{"formula": "tetragonal Al5 Mo3", "sg": "P4/mmm", "xc": "r²SCAN", "volume [Å³/atom]": 15.1}
{"formula": "zinc-blende InP", "sg": "F-43m", "case": "-2.4% uniaxial strain along [110]", "xc": "GGA-PBE", "volume [Å³/atom]": 26.1, "experiment": "unstrained InP (F-43m): volume = 25.03 Å³/atom (diffraction)"}
{"formula": "hexagonal Ag1 In3", "sg": "P-6m2", "xc": "GGA-PBEsol", "volume [Å³/atom]": 22.7}
{"formula": "geikielite (magnesium titanium trioxide)", "case": "at 5 gigapascals", "xc": "rigid-ion Morse (force field)", "volume [Å³/atom]": 10.3, "experiment": "MgTiO3 (R-3) at ambient pressure: volume = 10.26 Å³/atom (diffraction)"}
{"formula": "antifluorite dilithium sulfide", "sg": "Fm-3m", "case": "+2.4% (111) biaxial strain", "xc": "AM05", "volume [Å³/atom]": 15.9, "experiment": "unstrained Li2S (Fm-3m): volume = 15.62 Å³/atom (diffraction)"}
{"formula": "cubic C1 Rh3 Y1", "sg": "Pm-3m", "xc": "MS2", "volume [Å³/atom]": 14.2}
{"formula": "TaW3", "sg": "Pm-3m", "xc": "MACE-MPA-0 (machine-learned potential)", "volume [Å³/atom]": 17.3}
{"formula": "tetragonal La1 Ru2 Si2", "sg": "I4/mmm", "xc": "PET-OMAD-S (machine-learned potential)", "volume [Å³/atom]": 17.4}
{"formula": "calcite-type cadmium(II) carbonate", "xc": "GGA-PBEsol", "volume [Å³/atom]": 11.5, "experiment": "volume = 11.39 Å³/atom (diffraction)"}
{"formula": "rocksalt scandium monoarsenide", "case": "-2.4% (001) biaxial strain", "xc": "GGA-PBEsol", "volume [Å³/atom]": 19.0, "experiment": "unstrained ScAs (Fm-3m): volume = 20.39 Å³/atom (diffraction)"}
{"formula": "wurtzite beryllium monoxide", "sg": "P6_3mc", "case": "-0.5% (0001) biaxial strain", "xc": "r²SCAN", "volume [Å³/atom]": 6.8, "experiment": "unstrained BeO (P63mc): volume = 6.90 Å³/atom (diffraction)"}
{"formula": "bcc calcium metal", "xc": "LDA", "volume [Å³/atom]": 37.0, "experiment": "Ca (Fm-3m): volume = 43.63 Å³/atom (299 K, diffraction)"}